WC gives Sr4Se3O (Pm-3m) a V/N of 27.2 Å3/atom.
PET-OMat-S (machine-learned potential) predicts that TaTi2C2N (#164) has a V/N of 10.4 Å3/atom.
PET-OMat-S (machine-learned potential) gives Li2CuSb (#216) (ε_[111] = +1%, uniaxial) a V/N of 16.0 Å3/atom.
RPBE gives fluorite-type AuGa2 a V/N of 20.6 Å3/atom. Experiment gives AuGa2 (Fm-3m) a volume of 18.57 Å³/atom (diffraction).
PBE gives perovskite KZnF3 (Pm-3m) a V/N of 14.0 Å3/atom. Experiment gives KZnF3 (Pm-3m) a volume of 13.29 Å³/atom (diffraction).
MACE-MPA-0 (machine-learned potential) predicts that Ge (under biaxial strain of -0.75% in the (001) plane) has a V/N of 23.2 Å3/atom. Measurements on unstrained Ge (Fd-3m) find a volume of 22.64 Å³/atom (298 K, diffraction).
PBEsol predicts that Ag (Fm-3m) (+1.5% biaxial strain in the (001) plane) (remark: doubtful: the k-mesh, or the interpolation on it, may be too coarse) has a V/N of 16.7 Å3/atom. Experimentally, unstrained Ag (Fm-3m) has a volume of 17.05 Å³/atom (293 K, diffraction).
LDA gives Pb2MgS2Se (P-3m1) a V/N of 23.1 Å3/atom.
PET-MAD-S 1.6 (machine-learned potential) predicts that tetragonal PbTiO3 (under biaxial strain of -2.4% in the (001) plane) has a V/N of 13.4 Å3/atom. Measurements on unstrained PbTiO3 (P4mm) find a volume of 12.66 Å³/atom (90 K, diffraction).
PET-OMAD-S (machine-learned potential) gives AuCu3-type YIn3 (Pm-3m) a V/N of 23.8 Å3/atom. As measured, it has a volume of 24.33 Å³/atom (diffraction).
GFN1-xTB (tight binding) gives zinc blende SiGe a V/N of 23.1 Å3/atom.
PET-MAD-S 1.6 (machine-learned potential) gives cubic CdF2 (ε_[001] = -2%, uniaxial) a V/N of 12.9 Å3/atom. In the lab, unstrained CdF2 (Fm-3m) shows a volume of 13.03 Å³/atom (diffraction).
GFN1-xTB (tight binding) predicts that Pt (Fm-3m) has a V/N of 17.3 Å3/atom. Measurements on Pt (Fm-3m) find a volume of 15.09 Å³/atom (diffraction).
PBEsol gives TiTaNb2C4 (#123) a V/N of 10.7 Å3/atom.
PET-OMat-S+D3(BJ) (machine-learned potential) gives AlSb (at 2 GPa) a V/N of 28.2 Å3/atom. In the lab, AlSb (F-43m) at ambient pressure shows a volume of 28.86 Å³/atom (diffraction).
r²SCAN gives CsCl-type HfRu a V/N of 16.8 Å3/atom. When it is measured, the volume is 16.90 Å³/atom (diffraction).